Simulation summary

At the r2SCAN level, Sm5Ru2 (C2/c) (remark: 4f moments left out) shows a magnetization M of 0.0 μ_B/atom.
At the r2SCAN+U level, Mg6MnO8Sr (P4/mmm) shows a magnetization M of 0.0 μ_B/atom.
According to r2SCAN+rVV10, AsSe3Tl3 (Cm) has a magnetization M of 0.0 μ_B/atom.
At the r2SCAN+D4 level, Li2O11V4 (C2) shows a magnetization M of 0.0 μ_B/atom.
According to r2SCAN+U, Cr2GeTeO8 (Cmmm) has a magnetization M of 0.0 μ_B/atom.
At the r2SCAN0 level, fergusonite DyNbO4 (remark: 4f moments left out) shows a magnetization M of 0.0 μ_B/atom.
According to r2SCAN, Fe2LuSi2 (I4/mmm) has a magnetization M of 1.0 μ_B/atom.
According to HSE06, Cu3TaTe4 (P-43m) has a magnetization M of 0.0 μ_B/atom.
According to r2SCAN, ScSi2 (Cmmm) has a magnetization M of 0.0 μ_B/atom.
According to r2SCAN+rVV10, spinel CdSc2Se4 has a magnetization M of 0.0 μ_B/atom.
At the r2SCAN level, La4OZn2 (I4/mmm) shows a magnetization M of 0.0 μ_B/atom.
At the r2SCAN level, C2CoTh (Amm2) shows a magnetization M of 0.0 μ_B/atom.
At the r2SCAN level, Zr6RuO (P-1) shows a magnetization M of 0.0 μ_B/atom.
At the r2SCAN level, Al2Cr3Mn (P4mm) shows a magnetization M of 0.1 μ_B/atom.
At the r2SCAN level, Mg3MnNi8 (R3m) (remark: the magnetic order is undecided) shows a magnetization M of 0.6 μ_B/atom.
According to r2SCAN, BiDy5Hg2 (I4/mcm) (remark: 4f moments left out) has a magnetization M of 0.0 μ_B/atom.
At the r2SCAN level, Ca5Al5Sb (P-6m2) shows a magnetization M of 0.0 μ_B/atom.
According to r2SCAN, HfCuAu (I4mm) (remark: the magnetic order is undecided) has a magnetization M of 0.1 μ_B/atom.
According to r2SCAN, Hf4N4Zr (I4/m) has a magnetization M of 0.0 μ_B/atom.
At the HSE06 level, Cu2HgSeSiTe3 (Cm) shows a magnetization M of 0.0 μ_B/atom.
According to PBEsol, Ge2Sc (Cmcm) has a magnetization M of 0.0 μ_B/atom.
According to r2SCAN+rVV10, CsErS2 (R-3m) (remark: 4f moments left out) has a magnetization M of 0.0 μ_B/atom.
According to r2SCAN, AlSr2Zn (R3m) (remark: the magnetic order is undecided) has a magnetization M of 0.0 μ_B/atom.
According to r2SCAN, LaMnNbO6Sr (P21) has a magnetization M of 0.0 μ_B/atom.
At the r2SCAN level, HfNi6Ti (P63/mmc) shows a magnetization M of 0.0 μ_B/atom.
At the r2SCAN level, Zr2TlIn (P4/mmm) shows a magnetization M of 0.0 μ_B/atom.
At the r2SCAN+rVV10 level, Bi2BrS4Sc (P21/m) shows a magnetization M of 0.0 μ_B/atom.
In the lab, Fe1.5Co1.5Si (alloy, Fm-3m) shows a saturation moment per atom of 1.405 μB (1.8 K, SQUID magnetometry). At the r2SCAN level, Fe3Co3Si2 (R3m) shows a magnetization M of 1.4 μ_B/atom.
At the r2SCANh level, Sr3Ga2O6 (I4/mmm) shows a magnetization M of 0.0 μ_B/atom.
At the PBEsol level, Co2Ge2Tm (I4/mmm) (remark: 4f moments left out) shows a magnetization M of 0.0 μ_B/atom.
According to r2SCAN, Pt2Mo-type MoNi2 (Immm) has a magnetization M of 0.0 μ_B/atom.
At the r2SCAN+U level, CuInO5V (P21/c) shows a magnetization M of 0.0 μ_B/atom.